Task: estimate the r²SCAN+rVV10 result for YTbLi₂Te₄ (C2/m, monoclinic).
Answer: atomic volume 28.5 Å3/atom

Task: estimate the r2SCAN result for Gd₂CaO₄ (Fd3̄m, cubic).
Answer: atomic volume 16.5 Å3/atom

Q: What does r²SCAN+rVV10 give for SF₈ (R3̄, rhombohedral)?
A: The atomic volume is 12.8 Å3/atom.

Task: estimate the r2SCAN result for Ru₄CdPb₃O₁₄ (Pmna, orthorhombic).
Answer: atomic volume 12.3 Å3/atom

Task: estimate the r2SCAN result for Pd4P5S3 (P21).
Answer: atomic volume 17.6 Å3/atom

Task: estimate the r2SCAN result for RuBi₂₅O₄₀ (R3, rhombohedral).
Answer: atomic volume 16.7 Å3/atom

Task: estimate the r2SCAN result for Ge₂SiO₆ (P2₁/c, monoclinic).
Answer: atomic volume 8.8 Å3/atom

Task: estimate the r2SCAN result for Hg3S2F2 (I213).
Answer: atomic volume 19.6 Å3/atom
When it is measured, the volume is 19.26 Å³/atom (diffraction).

Q: What does HSE06 give for WTl₂O₆ (Pbcn, orthorhombic)?
A: The atomic volume is 13.0 Å3/atom.

Q: What does r²SCAN+rVV10 give for SnCd₁₅Hg₈Se₈S₁₆ (P1, triclinic)?
A: The atomic volume is 26.4 Å3/atom.

Task: estimate the r²SCAN+rVV10 result for Rb2HgCd2Te4 (Ima2).
Answer: atomic volume 36.1 Å3/atom

Q: What does r²SCAN+rVV10 give for SnSrN₂ (R3̄m, rhombohedral)?
A: The atomic volume is 14.3 Å3/atom.

Q: What does r2SCAN give for Na2Mg2NiAl22Ti2O41 (C2/m)?
A: The atomic volume is 9.9 Å3/atom.

Q: What does r²SCAN+rVV10 give for TiSc₂₂GdTe₁₂S₂₄ (Pm, monoclinic)?
A: The atomic volume is 24.9 Å3/atom.

Task: estimate the r2SCAN result for Co₂HfB₂ (I4/mmm, tetragonal).
Answer: atomic volume 10.0 Å3/atom

Q: What does r2SCAN give for ordered AcGa₀.₅Al₀.₅O₃ (Fm3̄m, cubic)?
A: The atomic volume is 11.9 Å3/atom.

Task: estimate the r2SCAN result for Ga₄Ni₃Ge₃ (Im3̄m, cubic).
Answer: atomic volume 14.9 Å3/atom

Q: What does r²SCAN+U give for VMnO₄ (I4₁md, tetragonal)?
A: The atomic volume is 9.6 Å3/atom.

Q: What does r2SCAN give for Pb₃Zr₈C₇ (R3̄m, rhombohedral)?
A: The atomic volume is 16.5 Å3/atom.

Task: estimate the r²SCAN+rVV10 result for GaCdSbS (R3m, rhombohedral).
Answer: atomic volume 26.8 Å3/atom

Task: estimate the r2SCAN result for Y₃Ca₂Ge₃ (P6₃/mcm, hexagonal).
Answer: atomic volume 25.9 Å3/atom

Q: What does r2SCAN give for CuYH₄ (P4/nbm, tetragonal)?
A: The atomic volume is 9.8 Å3/atom.

Q: What does r2SCAN give for silver hydrogen fluoride (AgHF₂) (P4/mbm, tetragonal)?
A: The atomic volume is 11.1 Å3/atom.

Q: What does r2SCAN give for Zr₈Ba₇RbO₂₄ (Pm3̄m, cubic)?
A: The atomic volume is 14.9 Å3/atom.

Task: estimate the r2SCAN result for CaSiAs₂ (I4̄2d, tetragonal).
Answer: atomic volume 24.1 Å3/atom

Q: What does r2SCAN give for FeTiN2 (P4/nmm)?
A: The atomic volume is 9.5 Å3/atom.

Q: What does r2SCAN give for Magnéli phase Ti₉O₁₇?
A: The atomic volume is 10.5 Å3/atom.
In the lab, it shows a volume of 10.45 Å³/atom (diffraction).

Q: What does rev-vdW-DF2 give for SmBr₂F (R3m, rhombohedral)?
A: The atomic volume is 25.0 Å3/atom.

Task: estimate the r2SCAN result for CsBaBiTeO6 (F-43m).
Answer: atomic volume 15.8 Å3/atom

Q: What does HSE06 give for AgCuZnSiTe4 (I-4)?
A: The atomic volume is 28.5 Å3/atom.

Task: estimate the r²SCAN+rVV10 result for Y₂BaTe₄ (Pnma, orthorhombic).
Answer: atomic volume 35.3 Å3/atom
Measurements on it find a volume of 34.95 Å³/atom (diffraction).

Q: What does HSEsol give for scheelite-type strontium tungsten oxide?
A: The atomic volume is 14.2 Å3/atom.